| crystal | space group | case | functional | remark | computed direct band gap [eV] | experimental value |
|---|---|---|---|---|---|---|
| BaBrI | F-43m | at p = 4 GPa | GW (G0W0@PBE) | - | 5.657 | BaBrI (Pnma) at ambient pressure: band gap = 5.58 eV (measured exciton peak) |
| In2GaN3 (indium gallium nitride) | P-3m1 | (10-10)-plane biaxial strain: +0.75% | LDA | - | 0.799 | - |
| AlBNP | P3m1 | (0001)-plane biaxial strain: -3% | GW (G0W0@PBEsol) | - | 2.285 | - |
| BaCaZrTiO6 | F-43m | - | HSE06 | - | 3.912 | - |
| Cr4S3Se3 | R3 | +1.6% uniaxial strain along [0001] | r2SCAN | - | 0.296 | - |
| MgZnO2 (magnesium zinc oxide) | P-4m2 | (001)-plane biaxial strain: -2% | GW (G0W0@PBE) | - | 3.865 | MgZnO2 (alloy, P63mc): band gap = 4.5 eV (film) |
| beta-magnesium arsenide | - | (10-10)-plane biaxial strain: -2% | GW (G0W0@PBE) | - | 1.642 | unstrained Mg3As2 (cubic, Ia-3): band gap = 2.6 eV |
| Ba3ZrTi2O9 (barium zirconium titanium oxide) | Cmmm | - | GLLB-SC | - | 4.126 | - |
| Li2GeMoO6 | R-3 | - | LDA | - | 2.498 | - |
| Ce3ZrO8 | C2/c | +3.6% biaxial strain in the (010) plane | r²SCAN0 | - | 4.384 | - |
| Sn2S3Se | P3m1 | at p = 1.5 GPa | GW (G0W0@PBE) | - | 1.530 | - |
| ScAgBr4 | P2/m | -1.6% uniaxial strain along [001] | vdW-DF-C09 | - | 1.296 | - |
| WMo2Si6 | C222 | - | r2SCAN | doubtful: the gap is so narrow that the bands may be crossed or inverted | 0.686 | - |
| B2PSb | R3m | - | PBE0@PBE | - | 2.892 | - |
| Ga2TeSe | R3m | - | GW (G0W0@PBE) | - | 0.800 | GaTe0.5Se0.5 (alloy, monoclinic, C2/m): band gap = 1.8 eV (nanostructure, photoluminescence) |
| 2H-zinc selenide | - | (0001)-plane biaxial strain: +2% | PBE | - | 1.294 | unstrained ZnSe (wurtzite, P63mc): band gap = 2.83 eV |
| LaOF | F-43m | - | HSE06@PBE | - | 7.231 | - |
| In2GaAlO6 | R3 | - | GW (G0W0@PBE) | - | 3.739 | - |
| rock salt aluminum nitride | - | (001)-plane biaxial strain: -3% | HSE06@PBE | - | 7.051 | AlN (F-43m): smallest direct gap = 5.93 eV (film, spectroscopic ellipsometry) |
| CdBr2 | - | sheet, on the lattice of HgBr2 | PBEsol | - | 3.129 | - |
| AgInClBr | Amm2 | -0.5% [100] uniaxial strain | HSE06@PBE | - | 2.706 | - |
| 4H-SiC | P63mc | started as P63mc (form 1) | r2SCAN | - | 3.789 | SiC (3C, F-43m): smallest direct gap = 6.0 eV (298 K) |
| hexagonal boron nitride | - | strained +2.25% in shear between [1-100] and [11-20] | PBE0@PBE | - | 5.549 | BN (hexagonal layered, P63/mmc): smallest direct gap = 6.36 eV (film, 300 K, photocurrent excitation spectroscopy) |
| Zn2InAlO5 | P63/mmc | +2% biaxial strain in the (0001) plane | r²SCAN+rVV10 | - | 2.122 | - |
| CdZn5S6 | P3m1 | - | HSE06@PBE | - | 2.530 | - |
| HfSiO4 (hafnium silicate) | P4/mmm | - | TPSS | doubtful: the gap is so narrow that the bands may be crossed or inverted | 0.113 | - |
| InAlN2 (indium aluminum nitride) | P3m1 | cell parameters taken from InGaN2 | GW (G0W0@PBE) | - | 1.224 | Al0.5In0.5N (alloy, wurtzite, P63mc): optical gap = 2.56 eV (film, sputtered on sapphire, degenerate n-type 10^20-10^21 cm-3, Burstein-Moss shifted) |
| ZnGeCl6 | R-3 | on the lattice of ZnSnCl6 | WC | - | 1.234 | - |
| Cs2CdPbCl6 | Fm-3m | - | PBEsol | - | 3.184 | - |
| titanium dioxide (anatase) | - | - | WC | - | 2.374 | smallest direct gap = 3.5 eV (anatase) |
| Ta3NbO10 (tantalum niobium oxide) | Pm | - | HSE06 | - | 4.189 | - |
| Sr2TiPbO6 (strontium titanium lead oxide) | P4/mmm | at p = 6 GPa | PBE | doubtful | 1.184 | - |